Calculated properties

Task: estimate the optB88-vdW result for hcp Ta (space group P63/mmc).
Answer: density of states within about 0.2 eV of the Fermi level 1.336 states/eV per atom

Task: estimate the DFT-PBEsol result for MnFe₂Ni₃ (space group C2/m) (uniaxial strain ε = -2% along [100]).
Answer: lattice constant a 12.54 Å, lattice constant b 2.477 Å, lattice constant c 4.287 Å, density 8.984 g/cm³, mean distance to the nearest neighbour 2.428 Å and shortest distance from Ni to its first shell of neighbours 2.428 Å

Q: What does DFT-r2SCAN give for Al3PAs2 (space group Imm2)?
A: The calculated band gap is 1.8 eV.

Q: What does DFT (LDA) give for HfNi₁₂Ga₃ (space group P4/mmm) (-1% (001) biaxial strain)?
A: The calculated band gap is 0.0 eV.

Task: estimate the DFT-PBE result for ordered Si₀.₂₅Sn₀.₂₅Ge₀.₅O₂ (space group Cmmm).
Answer: mean electron mass 0.21 m_e

Task: estimate the DFT-PBE result for HfZrN2 (space group P4/mmm) (+2% biaxial strain in the (001) plane) (remark: without LO-TO splitting).
Answer: top optical phonon 507 cm-1

Task: estimate the vdW-DF-cx result for IrAgCuIn (space group Pmmm).
Answer: volume 16 Å³/atom

Q: What does DFT-PBE give for ordered PdGe₀.₂₅Si₀.₇₅ (space group Pmc2₁) (fixed Ni₄GeSi₃ cell)?
A: The calculated band gap is 0.0 eV.

Task: estimate the PET-OMAD-S (machine-learned potential) result for ordered Mg₀.₂₅Cd₀.₇₅S₀.₅Se₀.₅ (space group P3m1).
Answer: energy of formation -0.8 eV/atom

Task: estimate the DFT-HSE06 result for CuInW₂O₈ (space group P2).
Answer: calculated smallest direct gap 1.573 eV

Q: What does DFT-PBE give for K₂BiNbS₆ (space group P4/m) (at 6 GPa)?
A: The lattice constant a is 6.434 Å, the lattice constant c is 5.376 Å, the density is 4.271 g/cm³, the mean distance to the nearest neighbour is 2.530 Å and the mean distance from the Bi site to its 6 nearest neighbours is 2.718 Å.

Q: What does PBE+U give for SrCr₂BiO₆ (space group R3)?
A: The volume is 12 Å³/atom.

Task: estimate the PET-OMat-S+D3(BJ) (machine-learned potential) result for a sheet of VSeTe (uniaxial strain of +3% parallel to the shortest primitive vector).
Answer: energy relative to the unstrained cell 4.687 meV/atom and uniaxial stress, positive in tension 1.481 N/m

Q: What does BKS (force field) give for orthorhombic tridymite (SiO₂) (space group C222₁)?
A: The volume is 15 Å³/atom.
Experiment gives it a volume of 15.08 Å³/atom (diffraction).

Q: What does PET-OMAD-S (machine-learned potential) give for ordered In₁.₅Al₀.₅BN₃ (space group Amm2) (remark: doubtful: it includes the strain energy of another functional's geometry)?
A: The energy of formation is 0.0 eV/atom.

Task: estimate the DFT-PBEsol result for BaZnCO₃F₂ (space group P6₃/m) (+3% (101̄0) biaxial strain).
Answer: hole mass (harmonic mean over directions) 3.395 m_e, energy relative to the unstrained cell 5.898 meV/atom and mean in-plane stress, positive in tension 2.691 GPa

Task: estimate the DFT-PBE result for hcp Ni (remark: doubtful).
Answer: mean Fermi velocity 1.905 10⁵ m/s

Q: What does DFT-PBE give for TiTaMo₂ (space group P4/mmm)?
A: The energy of formation is -0.1 eV/atom.

Task: estimate the rev-vdW-DF2 result for PbSi₄C₄Sn (space group P3m1) (+1.6% (0001) biaxial strain).
Answer: density of states within about 0.2 eV of the Fermi level 0.186 states/eV per atom, energy relative to the unstrained cell 7.673 meV/atom and mean in-plane stress, positive in tension 5.048 GPa

Task: estimate the DFT (LDA) result for Mg3Hg5Se2Te6 (space group R3m).
Answer: volume 31 Å³/atom

Q: What does DFT (LDA) give for TaSF2 (space group P4/mmm) (-1% biaxial strain in the (001) plane)?
A: The density of states within about 0.2 eV of the Fermi level is 0.403 states/eV per atom, the mean Fermi velocity is 5.599 10⁵ m/s, the energy relative to the unstrained cell is 3.786 meV/atom and the mean in-plane stress, positive in tension is -3.455 GPa.

Q: What does DFT-PBE give for ordered Ba₀.₂₅Sr₀.₇₅Pb (space group Cm) (+1% (001) biaxial strain)?
A: The lattice constant a is 10.47 Å, the lattice constant b is 9.573 Å, the lattice constant c is 6.787 Å, the density is 6.497 g/cm³, the mean distance to the nearest neighbour is 3.360 Å and the shortest distance from Pb to its first shell of neighbours is 3.157 Å.

Q: What does PET-OMAD-S (machine-learned potential) give for ordered Zn₀.₅Hg₀.₅Te (space group R3m) (-2% (0001) biaxial strain)?
A: The volume is 30 Å³/atom.

Task: estimate the mBJ result for InPS₃ (space group C2/m) (fixed AgPS₃ cell).
Answer: hole mass (harmonic mean over directions) 1.084 m_e

Q: What does SCAN give for ordered CdSe₀.₇₅Te₀.₂₅ (space group Cm)?
A: The mean electron mass is 0.08 m_e.

Task: estimate the DFT-PBEsol result for NbOs₂ (space group Fd3̄m).
Answer: lowest optical phonon at the zone centre (negative if imaginary) -80.99 cm⁻¹

Task: estimate the HSE06@PBE result for ordered HfSn₀.₅Ge₀.₅O₄ (space group Immm) (at 7.5 GPa).
Answer: calculated band gap 4.0 eV

Q: What does DFT-PBEsol give for LaRu₃As₂ (space group P6/mmm)?
A: The volume is 17 Å³/atom.

Task: estimate the DFT-PBE result for TiWIr₃Ni₃ (space group Pmm2).
Answer: density 15.26 g/cm³, mean distance to the nearest neighbour 2.623 Å, lattice constant a 3.696 Å, lattice constant b 3.803 Å, lattice constant c 7.618 Å and mean distance from the Ir site to its 12 nearest neighbours 2.674 Å

Task: estimate the SevenNet-l3i5 (machine-learned potential) result for ordered Sc₀.₅In₀.₂₅Al₀.₂₅N (space group P2/m) (remark: without LO-TO splitting).
Answer: top optical phonon 676 cm-1

Q: What does optB88-vdW give for Ti₄CN₃ (space group C2/m)?
A: The density of states within about 0.2 eV of the Fermi level is 0.375 states/eV per atom.

Q: What does PBE+D4 give for Ba2Cu2PSb (space group P-6m2) (+3% biaxial strain in the (0001) plane, other dimensions held) (remark: doubtful)?
A: The density of states within about 0.2 eV of the Fermi level is 0.173 states/eV per atom.